First-principles data

r2SCAN meta-GGA run on titanite-type CaGe2O5 (C2/c, #15), -1% uniaxial strain along [010] finished: unit cell dimension a = 6.579 angstrom, b = 8.699 angstrom, unit-cell parameter c = 6.907 angstrom, calculated density = 4.852 g/cm3, ⟨dNN⟩ = 1.834 angstrom, d_min(Ge–first shell) = 1.749 angstrom; vs measured: unstrained CaGe2O5 (phase not stated): density 4.86 g/cm³
PET-OMAD-S (machine-learned potential) run on Cs2KAlH6 (Fm-3m) finished: polycrystalline shear modulus in the Voigt-Reuss-Hill approximation = 17.44 GPa, polycrystalline Young's modulus (Hill) = 41.23 GPa, elastic constant C11 = 46.94 GPa, elastic constant C12 = 8.96 GPa, elastic constant C44 = 16.47 GPa, Poisson's ratio (Voigt–Reuss–Hill average) = 0.182
GGA-PBEsol run on orthorhombic NiSi (Immm, #71) finished: average DOS within approximately ±0.2 eV of the Fermi level = 0.512 states/eV per atom, Fermi-surface average of vF = 4.364 10⁵ m/s
GGA-PBEsol run on orthorhombic Rb2PdS2 (Immm, #71) finished: lowest optical phonon frequency at Γ (imaginary shown as negative) = 58.21 1/cm, orientationally averaged electronic relative permittivity εr,∞ = 5.723, orientationally averaged refractive index in the long-wavelength limit = 2.392
rVV10 run on tetragonal Ti5SiMo2Ru4 (I4/mmm, #139) finished: average DOS within approximately ±0.4 eV of the Fermi level = 0.665 states/eV per atom
DFT-LDA run on monoclinic AgNCO (P21/m, #11), +1% biaxial strain in the (001) plane finished: calculated energy gap = 3.1 eV
HSE06 hybrid DFT run on orthorhombic BaMgSe2 (Cmcm, #63) finished: calculated smallest valence-to-conduction band gap at the same k-point = 3.043 eV
HSE06 hybrid DFT run on triclinic In2AuAlSb2P2 (P1, #1) finished: average electron effective mass = 0.13 mₑ
r2SCAN meta-GGA run on rhombohedral KScTe2 (R3m, #160) finished: highest zone-center phonon frequency of the computed cell = 243.5 1/cm
r2SCAN meta-GGA run on tetragonal SiS2, -1.6% biaxial strain in the (110) plane finished: average volume per atom = 22 A^3/atom; vs measured: unstrained SiS2 (I-42d): volume 21.34 Å³/atom (diffraction)
r2SCAN meta-GGA run on D022 VPd3, -2% biaxial strain in the (001) plane (remark: without LO-TO splitting) finished: highest Γ-point phonon frequency = 234 1/cm
PET-OMat-S (machine-learned potential) run on hexagonal CuS (P63mc, #186), +1.2% biaxial strain in the (0001) plane finished: lowest optical phonon frequency at Γ (imaginary shown as negative) = 21.30 1/cm
DFT-LDA run on AuBiO2 (P21/m) finished: average volume per atom = 17 A^3/atom
GGA-PBEsol run on Co9Cu2Pd (Immm) finished: magnetization M = 1.3 Bohr magnetons per atom
r2SCAN meta-GGA run on tetragonal NiZn4Cu2 (I4/mmm, #139), on the lattice of NiAu4Cu2 finished: ⟨dNN⟩ = 2.647 angstrom, average distance from the Zn site to its 10 nearest neighbors = 2.711 angstrom
HISS run on CH2N4 (P1) finished: calculated energy gap = 7.0 eV
DFT-LDA run on hexagonal Mg4Cu2SnGe (P-6m2, #187) (remark: doubtful: it includes the strain energy of another functional's geometry) finished: ΔHf = -0.1 eV per atom
PBEsol0 run on Na2SnGeCl6 (R3), -1% uniaxial strain along [1-100] finished: calculated energy gap = 5.2 eV
PET-MAD-S 1.6 (machine-learned potential) run on hexagonal HfZrNbN3 (P-6m2, #187) finished: ΔHf = -1.7 eV per atom
DFT-LDA run on Sn4Se3S3 (P2/m) finished: average DOS within approximately ±0.4 eV of the Fermi level = 0.372 states/eV per atom, highest zone-center phonon frequency of the computed cell = 259.9 1/cm
r2SCAN meta-GGA run on Cd3ZnS2Te2 (R3m) finished: average volume per atom = 28 A^3/atom
SevenNet-l3i5 (machine-learned potential) run on orthorhombic LuTaO4 (Cmc21, #36) finished: polycrystalline shear modulus in the Voigt-Reuss-Hill approximation = 53.43 GPa, polycrystalline Young's modulus (Hill) = 138.7 GPa, Poisson's ratio (Voigt–Reuss–Hill average) = 0.298, polycrystalline longitudinal sound velocity = 4.625 km/s, polycrystalline transverse sound velocity = 2.482 km/s, θD^el = 347.4 K
HSE06 hybrid DFT run on orthorhombic MnOs2Al3 (Cmmm, #65) finished: ΔHf = -0.5 eV per atom
r2SCAN meta-GGA run on tetragonal Tl2GaAl2N5 (I-4m2, #119) finished: calculated energy gap = 0.2 eV
r2SCANh run on cubic perovskite CsYbCl3, +0.8% uniaxial strain along [110] finished: calculated energy gap = 2.3 eV
HSE12s run on orthorhombic IrGe2 (Pnnm, #58) (remark: without LO-TO splitting) finished: highest Γ-point phonon frequency = 281 1/cm
PET-OMat-S+D3(BJ) (machine-learned potential) run on ScSbO4 (Cmmm), -1.6% uniaxial strain along [010] finished: average volume per atom = 12 A^3/atom
r2SCAN meta-GGA run on tetragonal RuCu7 (P4/mmm, #123) finished: ΔHf = 0.2 eV per atom
rVV10 run on rhombohedral SrCdAsI (R-3m, #166), +2% biaxial strain in the (0001) plane finished: E_strained − E_unstrained = 5.044 meV per atom, half-trace of the in-plane stress tensor (compression negative) = 1.179 GPa
HSE06 hybrid DFT run on monoclinic Ca2SnGeSe4 (P2/m, #10), -2.25% biaxial strain in the (001) plane finished: calculated energy gap = 1.6 eV
GGA-PBEsol run on tetragonal CaPtIn5 (P4/mmm, #123) finished: bulk modulus B = 64 GPa
SevenNet-l3i5 (machine-learned potential) run on K4Pd2SO5 (Cm) finished: bulk modulus B = 54 GPa